DFT results

| Crystal | Symmetry | System | observed | Theory | Remark | Result |
|---|---|---|---|---|---|---|
| rock salt HoP | - | - | - | r²SCAN+rVV10 | - | G 69 GPa; Young's modulus 167 GPa |
| GaTa | Cmcm, no. 63 | - | - | r²SCAN+rVV10 | - | degree of elongation of the equilibrium particle shape 1; flatness of the Wulff construction 1.05; fractional area of the dominant set of symmetry-equivalent faces on the Wulff polyhedron 56 %; weighted surface energy γ̄ (Wulff shape) 2.091 J m-2; formation energy at a particle size of 5 nm -0.012 eV per atom; sphericity of the Wulff shape 0.91 |
| spinel Ga₂ZnO₄ | - | - | - | r²SCANh | - | net spin moment 0.00 μ_B/atom |
| Hg₃Tl₂Te₄ | C2/c, no. 15 | - | optical gap 0.9 eV (at an unstated temperature) | r²SCANh | - | calculated energy gap 1.65 eV |
| Pd₂NbTe₃ | P2₁/m, no. 11 | - | - | r²SCAN+rVV10 | - | net spin moment 0.00 μ_B/atom |
| In₃Zr₁₂Sc | P4/mmm, no. 123 | point defect Vac_Sc⁰ | - | r2SCAN | - | net magnetic moment of the vacancy supercell relative to the pristine supercell 0.00 Bohr magnetons |
| In₂Ag₂GeS₆ | Cc, no. 9 | - | optical gap 1.96 eV (single crystal, 300 K) | HSE06 | - | calculated energy gap 2.02 eV |
| InAgTe₂ | P4̄m2, no. 115 | (001) surface plane | - | r²SCAN+rVV10 | may be polar | surface energy per unit area 0.82 J m-2 |
| Sr2SbCl | R-3m | (0001) surface | - | r2SCAN | - | surface energy per unit area 0.28 J m-2 |
| Li10BaMg2 | Fmmm | - | - | r²SCAN+rVV10 | - | degree of elongation of the equilibrium particle shape 1.04; flatness of the Wulff construction 1.02; weighted surface energy γ̄ (Wulff shape) 0.53 J m-2; formation energy at a particle size of 5 nm 0.109 eV per atom; sphericity of the Wulff shape 0.97 |
| SnNd₂Te | I4₁/amd, no. 141 | - | - | r2SCAN | - | E_f -1.36 eV per atom |
| (NO2)AsF6 | C2/m | C on N's site | - | the study of a defect (r²SCAN+rVV10, along one configuration coordinate) | - | HR factor of the defect 12.7; width of the acceptor-related luminescence band at room temperature 0.856 eV |
| GdCa₂O₃ | P3̄m1, no. 164 | (0001) surface plane | - | r2SCAN | - | surface energy per unit area 1.05 J m-2 |
| Sc₅Si₂Bi₂ | Cmce, no. 64 | (100) surface plane | - | r2SCAN | - | electron work function 4.34 eV |
| Zn₂GeTe₄ | I4̄, no. 82 | - | - | HSE06 | - | calculated direct gap E_g^dir 1.18 eV; calculated E_g (with SOC) 0.68 eV |
| AlZr₂ | I4/mcm, no. 140 | (110) surface plane | - | r2SCAN | - | surface energy per unit area 1.90 J m-2 |
| VTiI₆ | R3, no. 146 | - | - | r2SCAN | - | net spin moment 0.38 μ_B/atom |
| Al₂Ge₂O₇ | C2/c, no. 15 | point defect Vac_Al⁰, under aluminum-rich conditions | - | r²SCAN+rVV10 | - | formation energy 13.77 eV |
| Y₅SbTe₄ | I4/m, no. 87 | element: Sb | - | r²SCAN+rVV10 | - | span of antimony-121 isomer shifts δ over all sites 0.00 mm/s; quadrupole coupling eQV_zz of ¹²¹Sb 1.35 mm/s |
| ZrCuGe2 | P4/nmm | - | - | r2SCAN | - | compression modulus 126 GPa |
| BiSnCdAs | Cc, no. 9 | - | - | r²SCAN+rVV10 | - | compression modulus 43 GPa |
| CdMgTe₂ | P4̄m2, no. 115 | (112) surface plane | - | r2SCAN | - | ionisation energy 5.84 eV |
| SnCdAg₂Se₃S | Cm, no. 8 | point defect Neᵢ | - | the study of a defect (r²SCAN+rVV10, against HSE06's band edges) | - | defect formation energy for a midgap Fermi level, minimized over the allowed atomic chemical potentials 0.73 eV; interstitial formation energy at mid-gap (elemental reference) 0.73 eV |
| CrSbF₁₀ | P2₁/c, no. 14 | - | - | r²SCAN+U | - | volume per atom 14.0 Å³ per atom |